Simulation summary

With PBE+D3(BJ), we obtain for Ga4TeSe3 [#156] a CBM effective mass of 0.09 m_e.
Calculations on zircon-type YAsO4 [I41/amd] (+1.6% uniaxial strain along [100]) with PBE (remark: without LO-TO splitting) yield a highest Γ-point phonon frequency of 830 cm-1. Experimentally, unstrained YAsO4 (I41/amd) has a highest zone-centre phonon of 896 cm⁻¹ (Raman).
With PBE+D3, we obtain for InGa3O6 [R3] a calculated energy band gap of 1.87 eV. Measurements on (In0.25Ga0.75)2O3 (alloy) find a band gap of 4.55 eV (PLD film).
With LDA, we obtain for HfO2 [P42/nmc] a mean atomic volume of 10.5 Å3/atom. Experimentally, HfO2 (P21/c) has a volume of 11.53 Å³/atom (diffraction).
Calculations on TlScS2 [#194] with PBEsol yield an elastic stiffness coefficient c33 of 114.1 GPa, an elastic stiffness coefficient c44 of 30.48 GPa, a VRH Poisson's ratio of 0.263, a polycrystalline longitudinal elastic wave velocity vl of 4.128 km s⁻¹, a transverse sound velocity vt of the polycrystalline aggregate of 2.341 km s⁻¹ and a Debye temperature ΘD from the average sound velocity of 275.9 K.
With RPBE, we obtain for Ga2Al3BN6 [#156] a calculated energy band gap of 3.00 eV.
Calculations on tetragonal germanium dioxide (-0.5% (001) biaxial strain) with PBEsol yield a cell length a of 4.405 Å, a c lattice constant of 2.896 Å, a mass density of 6.184 g/cm3, an average nearest-neighbor distance of 1.886 Å, a d_min(O–first shell) of 1.886 Å and a longest O bond length in the first coordination shell of 1.906 Å. In experiments on unstrained GeO2 (P42/mnm), a = 4.396 Å (298 K, X-ray powder diffraction). In experiments on unstrained GeO2 (tetragonal, P42/mnm), the density is 6.24 g/cm³.
Calculations on Zr2SiGeO8 [#8] with BLYP (remark: doubtful) yield a mh* (harmonic average over directions) of 8.683 m_e.
With PBE, we obtain for Tl6Sb5Bi [#115] a mean atomic volume of 39.9 Å3/atom.
With PBEsol, we obtain for TiMo7 [C2/m] (-2% uniaxial strain along [001]) a DOS within ~0.2 eV of EF of 0.511 states/eV per atom.
Calculations on In2CS [#156] with revPBE (remark: doubtful: it includes the strain energy of another functional's geometry) yield a heat of formation of 0.26 eV per atom.
Calculations on CaMg2As2 [#164] with r²SCAN yield a mh* (harmonic average over directions) of 0.300 m_e, a polycrystalline shear modulus in the Voigt-Reuss-Hill approximation of 40.93 GPa, a polycrystalline Young's modulus (Hill) of 98.39 GPa, an elastic stiffness coefficient c11 of 114.2 GPa and an elastic stiffness coefficient c12 of 35.75 GPa.
With PET-OMat-S (machine-learned potential), we obtain for Co2Ag [#164] an elastic stiffness coefficient c44 of 42.04 GPa, a VRH Poisson's ratio of 0.324, a polycrystalline longitudinal elastic wave velocity vl of 4.795 km s⁻¹, a transverse sound velocity vt of the polycrystalline aggregate of 2.447 km s⁻¹ and a Debye temperature ΘD from the average sound velocity of 344.6 K.
With PBE, we obtain for Mg2SnSiN4 [I-4] (+1.6% uniaxial strain along [001]) a CBM effective mass of 0.25 m_e.
With GFN1-xTB (tight binding), we obtain for Co2NiSi6 [#139] (under uniaxial strain of +2% in the [110] direction) a mean atomic volume of 14.0 Å3/atom.
Calculations on cadmium thiogallate [#227] with SCAN yield a mean atomic volume of 20.1 Å3/atom. Experimentally, CdGa2S4 (I-4) has a volume of 22.37 Å³/atom (diffraction).
Calculations on Sc2Al3BN6 [#156] (with the lattice vectors of Ga2Al3BN6) with PBEsol yield a mh* (harmonic average over directions) of 1.040 m_e.
With LDA, we obtain for MnSnN2 [#156] a net magnetic moment μ of 0.46 Bohr magnetons per atom.
With SevenNet-0 (machine-learned potential), we obtain for aluminum niobate [#44] a minimum optical phonon frequency ω_min at the Γ point (imaginary modes negative) of 82.04 cm-1.
With RPBE, we obtain for WGa2B2 [#44] (remark: doubtful) a DOS within ~0.2 eV of EF of 0.073 states/eV per atom.
Calculations on gallium tantalate [#141] with PET-OMAD-S (machine-learned potential) (remark: without LO-TO splitting) yield a highest Γ-point phonon frequency of 919 cm-1.
With LDA, we obtain for Sc2AlIn3N6 [#12] (applied [100]–[010] shear of +3.38%) a mh* (harmonic average over directions) of 0.489 m_e, a strain energy Es of 5.530 meV/atom and a shear stress τ of 4.701 GPa.
With PBE, we obtain for MoMn3O8 [#10] a cell length a of 4.555 Å, a b of 2.870 Å, a c lattice constant of 9.099 Å, a mass density of 5.428 g/cm3, an average nearest-neighbor distance of 1.907 Å and a cell angle beta (conventional cell) of 90.91 °.
Calculations on VFeSb [#216] (with the lattice vectors of NbFeSb) with PBEsol yield a bulk modulus of 118 GPa.